Formula  Symmetry  System  expt.  Method  Remark  Result
Mg2CdZnO4  Pm  -0.8% (001) biaxial strain  -  AM05  -  hole eff. mass (directional harmonic avg.) 0.850 m0; ΔE vs. the undeformed cell 0.724 meV atom⁻¹; mean in-plane stress (negative in compression) -1.115 GPa
calcite-type cadmium(II) carbonate  -  +4.5% (0001) biaxial strain, out-of-plane dimension fixed  -  MS2  -  hole eff. mass (directional harmonic avg.) 1.859 m0
NiRhCo2  P3m1  -  -  revTPSS  -  theoretical E_gap 0.00 eV
PtPdSi2  Pmc2_1  -  -  DFT (r2SCAN)  -  V/N 15.0 Å³/atom
K2CoAlF7  Imma  -  -  PBE+U  -  formation enthalpy -3.22 eV/atom
ruthenium tetraboride  Pnnm  lattice parameters set to FeB4 values  -  revTPSS  -  average DOS within approximately ±0.2 eV of the Fermi level 0.222 states/eV per atom
ordered Si2.5Ge0.5C2  Cm  +1.6% (001) biaxial strain  -  DFT-PBEsol  -  theoretical E_gap 0.00 eV
Ca3Mn2O7  Cmcm  -3.6% uniaxial strain along [001], other dimensions held  -  MACE-MPA-0+D3(BJ) (machine-learned potential)  -  ΔE vs. the undeformed cell 11.81 meV atom⁻¹; tension-positive uniaxial stress -9.767 GPa
CsTlAs2F12  P-1  -  -  DFT-PBEsol  -  formation enthalpy -2.22 eV/atom
InGaAl2N4  P-42m  -  -  SCAN  -  theoretical E_gap 2.34 eV
WMoSe4  P-6m2  -  -  PBE+D3(BJ)  -  formation enthalpy -0.62 eV/atom
GeSb2S4  I-4m2  -  -  DFT-PBEsol  -  V/N 22.4 Å³/atom
Pd3PtGe2Ga2  Pm  -  -  DFT (r2SCAN)  doubtful: it includes the strain energy of another functional's geometry  formation enthalpy -0.55 eV/atom
Sr2CaF6  Immm  +3.6% biaxial strain in the (001) plane  -  PBE+D3  -  V/N 16.0 Å³/atom
ordered Hg0.5Zn0.5Te  R3m  -  -  DFT (LDA)  without LO-TO splitting  highest phonon wavenumber at q = 0 (without LO–TO splitting) 180 cm^-1
HfTa2NbC4  R3m  on the lattice of HfTa2VC4  -  DFT (LDA)  -  average DOS within approximately ±0.2 eV of the Fermi level 0.276 states/eV per atom
Na2TlBC2  P-6m2  -  -  DFT-PBEsol  -  formation enthalpy 1.19 eV/atom
beta-tin Si  I41/amd  -  Si (diamond, Fd-3m): highest zone-centre phonon 521 cm⁻¹ (Raman scattering)  PET-OMAD-S (machine-learned potential)  without LO-TO splitting  highest phonon wavenumber at q = 0 (without LO–TO splitting) 341 cm^-1
Pb4SnS3Te2  I4mm  -1.5% (001) biaxial strain  -  DFT (LDA)  -  V/N 27.3 Å³/atom
L12 Ni3Fe  Pm-3m  -  C11 250.8 GPa (rectangular parallelepiped resonance)  DFT-PBE  -  average DOS within approximately ±0.2 eV of the Fermi level 0.772 states/eV per atom; average Fermi velocity 2.851 10⁵ m/s; spin polarization near the Fermi level -60.17 %; arithmetic mean of the Voigt and Reuss shear moduli 95.21 GPa; modulus of elasticity (Hill average) 245.6 GPa; C11 275.8 GPa
HfTiO4  C2/m  -1.5% uniaxial strain along [010]  -  DFT-PBE  -  conduction-band effective mass 0.86 m0
HfZrSnGeO8  I-4  -  -  TPSS  doubtful: it includes the strain energy of another functional's geometry  formation enthalpy -2.62 eV/atom
ordered SnS0.75Se0.25  Cmmm  +2.25% (001) biaxial strain, out-of-plane dimension fixed  -  DFT (LDA)  -  ΔE vs. the undeformed cell 10.61 meV atom⁻¹; mean in-plane stress (negative in compression) 3.026 GPa
strontium tin oxide  Pm-3m  at 20 GPa  SrSnO3 (Pnma) at ambient pressure: volume 13.13 Å³/atom (diffraction)  DFT-PBE  -  V/N 12.5 Å³/atom
orthorhombic iridium monosilicide  -  -  volume 13.99 Å³/atom (diffraction)  DFT-PBE  -  V/N 14.4 Å³/atom
SnGe3O8  P2  +1% uniaxial strain along [001]  -  HSE06@PBE  -  theoretical E_gap 3.27 eV
Mg3SSeTe  P3m1  -  -  DFT-PBE  -  conduction-band effective mass 0.21 m0
Lu4NiCd  F-43m  -  a = 13.219 Å (Guinier powder X-ray diffraction)  DFT-PBEsol  -  lattice parameter a 12.96 Å; mass density 10.63 g/cm^3; mean nearest-neighbour distance 2.836 Å
InTaO3  R32  -  -  DFT (r2SCAN)  doubtful: it includes the strain energy of another functional's geometry  formation enthalpy -2.23 eV/atom
ordered PtS0.5Se1.5  -  2D form, ε_biax = -2% in plane  -  GFN1-xTB (tight binding)  -  ΔE vs. the undeformed cell 6.877 meV atom⁻¹; mean in-plane stress (σ_xx + σ_yy)/2 (negative in compression) -1.441 N/m
CoZnO2  Cm  -1.5% (001) biaxial strain  -  DFT-PBEsol  -  lattice parameter a 5.387 Å; lattice parameter b 3.135 Å; unit cell dimension c 5.614 Å; mass density 5.771 g/cm^3; mean nearest-neighbour distance 1.918 Å; shortest center-to-vertex distance in the O coordination polyhedron 1.895 Å
InGaAl2Sb4  Pmm2  at 1 GPa  -  DFT-PBE  -  V/N 31.2 Å³/atom